DFT results

formula; space group; system; theory; remark; result; observed
GaZnAlO4; R3m; neutral Ga-on-Zn antisite defect, 28-atom cell, from the pure elements; GGA-PBE; doubtful: it includes the strain energy of another functional's geometry; defect formation enthalpy ΔH_f 0.57 eV; -
Si8Ge7S; Cm; middle pair; GGA-PBEsol; doubtful; pair association energy (negative favors association) 0.204 eV; -
Ga2AlAs3(010) surface; Imm2; 12.2 Å film; GGA-PBE; -; calculated E_g 0.97 eV; -
Nb2P2SeS; Imm2; -; RPBE; -; electronic DOS in a window of about ±0.4 eV centered on the Fermi energy 0.507 states/eV per atom; -
FeIrCo12; R-3; -; revTPSS; -; total magnetic moment per atom 1.67 μB per atom; -
bismuth oxyselenide(100) surface; I4/mmm; 7.7 Å film; PBE+D3(BJ); -; conduction band minimum below the vacuum level 3.38 eV; -
Ag2InGaTe4; I-4; Ti substituting for Ga, 1 in 5; r²SCAN+D3(BJ); doubtful: it includes the strain energy of another functional's geometry; substitutional energy -0.24 eV; -
InGaSe2; P-3m1; two-dimensional (2D) nanosheet, 1 layer; PBE0@PBE; -; calculated direct gap E_g,dir 3.115 eV; -
CuAl2-type Ta2Ni; I4/mcm; (101) surface, 5.7 Å film; GGA-PBE; -; "average nearest-neighbor distance ⟨d_NN⟩ 2.539 Å; extent of the slab's atomic coordinates along the surface normal 4.132 Å; minimum atomic pair distance r_min 2.470 Å"; -
In4N3BrCl2; Cm; -; GGA-PBEsol; doubtful: the gap is so narrow that the bands may be crossed or inverted; calculated E_g 0.09 eV; -
MgZnSi2O6; R3; neutral O vacancy (next to 1 Mg and 2 Si), 40-atom cell, from the pure elements; GGA-PBEsol; -; defect formation enthalpy ΔH_f 6.46 eV; -
HfTi3N4; C2/m; -; r²SCAN; -; electronic DOS in a window of about ±0.4 eV centered on the Fermi energy 0.389 states/eV per atom; -
Na2Se; I4/mmm; -; LDA; -; "VRH shear modulus G 16.44 GPa; VRH-averaged elastic modulus E 41.36 GPa"; -
HfZrTiN3; Imm2; -; PET-OMAD-S (machine-learned potential); -; "VRH shear modulus G 141.2 GPa; VRH-averaged elastic modulus E 354.7 GPa; polycrystalline Poisson's ratio ν (Hill average) 0.256; polycrystalline longitudinal sound velocity 6.858 km/s; transverse acoustic velocity v_T in polycrystalline form 3.929 km/s; θ_D^el 586.5 K"; -
Cu4Mn2SiGeS8; Pm; -; rSCAN; -; total magnetic moment per atom 0.62 μB per atom; -
calcium monosilicide; -; film with its surfaces parallel to the (001) planes, about 10 Å thick; GGA-PBE; doubtful; electronic DOS in a window of about ±0.2 eV centered on the Fermi energy 0.252 states/eV per atom; -
WMoS4; Pmma; two-dimensional (2D) nanosheet, 1 layer; PBE+D3(BJ); -; valence band maximum below the vacuum level 5.77 eV; -
wurtzite boron phosphide; -; substitutional Ge impurity at the P site, 1 in 18; PET-OMat-S+D3(BJ) (machine-learned potential); -; substitutional energy 2.13 eV; -
Ta2NbGe6; C222; substitutional Ti impurity at the Ta site, 1 in 8; LDA; -; electronic DOS in a window of about ±0.4 eV centered on the Fermi energy 0.350 states/eV per atom; -
PbS; P63mc; (10-10) surface, 7.1 Å film; PW91; -; conduction band minimum below the vacuum level 4.16 eV; PbS (Fm-3m): electron affinity = 4.6 eV (300 K)
Pt3Au; Pm-3m; -; CHGNet 0.3.0 (machine-learned potential); -; mixing energy relative to Pt and Au in the Fm-3m structure 33.02 meV per atom; -
zirconium titanate(010) surface; P2_1/m; 3.8 Å film; SevenNet-0 (machine-learned potential); -; γ_surf 0.43 J/m^2; -
barium monosilicide; Cmcm; -; PET-OMAD-S (machine-learned potential); -; volume 30.2 Å³/atom; volume = 30.97 Å³/atom (diffraction)
Cd3HgZnTe5(010) surface; Cm; 9.1 Å film; r²SCAN; -; conduction band minimum below the vacuum level 3.70 eV; -